Computed values

1. tetragonal AlCSiZr (P4/mmm): GGA-PBEsol volume 15 Å³ per atom
2. cubic Li3As (trilithium arsenide) (Fm-3m): GGA-PBEsol volume 14 Å³ per atom [expt.: Li3As (P63/mmc): volume 16.27 Å³/atom (diffraction)]
3. A15 GaNb3 (Pm-3n): SCAN volume 17 Å³ per atom [expt.: volume 17.21 Å³/atom (diffraction)]
4. monoclinic ordered Mg0.75Zn0.25O (Cm): GGA-PBEsol volume 12 Å³ per atom
5. tetragonal Hf2MoN4Nb (I-4m2): r²SCAN volume 11 Å³ per atom
6. orthorhombic B3N2P (Imm2): r²SCAN volume 8 Å³ per atom
7. kotulskite (palladium monotelluride) (P6_3/mmc): GGA-PBE volume 22 Å³ per atom [expt.: volume 21.17 Å³/atom (diffraction)]
8. trigonal Al3CoCu (P3m1): MACE-MPA-0 (machine-learned potential) volume 14 Å³ per atom
9. tetragonal ordered Ba0.5Sr0.5Te (P4/mmm): PET-OMAD-S (machine-learned potential) volume 39 Å³ per atom
10. 3C-elemental silver: r²SCAN volume 17 Å³ per atom [expt.: volume 17.06 Å³/atom (diffraction)]
11. cubic ordered GaSb0.75P0.25 (P-43m): GGA-PBEsol volume 26 Å³ per atom
12. delta′-NbN (P63/mmc): BLYP volume 11 Å³ per atom [expt.: volume 10.55 Å³/atom (diffraction)]
13. AlBN2 (Cm): LDA volume 9 Å³ per atom
14. tiemannite (mercuric selenide): GGA-PBE volume 31 Å³ per atom [expt.: volume 27.98 Å³/atom (diffraction)]
15. α-ditantalum carbide, +3% [0001] uniaxial strain: GGA-PBE volume 14 Å³ per atom [expt.: unstrained Ta2C (P-3m1): volume 13.77 Å³/atom (293 K, diffraction)]
16. tetragonal Li2CN2 (lithium carbodiimide) (I4/mmm): LDA volume 11 Å³ per atom [expt.: volume 11.78 Å³/atom (diffraction)]
17. L12 Pd3Ti: r²SCAN volume 15 Å³ per atom [expt.: volume 13.94 Å³/atom (diffraction)]
18. zinc-blende gallium(III) antimonide (F-43m), (001) biaxial strain, ε = +1.2%: GGA-PBEsol volume 29 Å³ per atom
19. Zr3Al (Pm-3m), at 6 GPa: EAM (force field) volume 21 Å³ per atom [expt.: Zr3Al (Pm-3m) at ambient pressure: volume 21.18 Å³/atom (diffraction)]
20. BaZn (Pm-3m): GGA-PBEsol volume 32 Å³ per atom
21. cubic NbW7 (Im-3m): GGA-PBEsol volume 16 Å³ per atom
22. K2SrC2O6 (R-3m): GGA-PBEsol volume 15 Å³ per atom
23. hexagonal BSiW2 (P-6m2): PET-MAD-S 1.6 (machine-learned potential) volume 13 Å³ per atom
24. Pt (Fm-3m): EAM (force field) volume 15 Å³ per atom [expt.: volume 15.08 Å³/atom (diffraction)]
25. zinc-blende BP (F-43m): GGA-PBEsol volume 12 Å³ per atom [expt.: volume 11.68 Å³/atom (diffraction)]
26. monoclinic ordered Mg0.25Zn0.75O (Cm): PET-OMAD-S (machine-learned potential) volume 12 Å³ per atom
27. rock-salt MgSe (Fm-3m): r²SCAN volume 20 Å³ per atom
28. ScP2 (P6/mmm): revPBE volume 17 Å³ per atom
29. zinc-blende InP (F-43m): PET-OMAD-S+D3(BJ) (machine-learned potential) volume 25 Å³ per atom [expt.: volume 25.03 Å³/atom (diffraction)]
30. tetragonal GaNbRhRu (P4mm): r²SCAN+D3(BJ) volume 14 Å³ per atom
31. B2 TaW: GGA-PBE volume 17 Å³ per atom
32. trigonal CdSi2 (P-3m1): PET-OMat-S (machine-learned potential) volume 20 Å³ per atom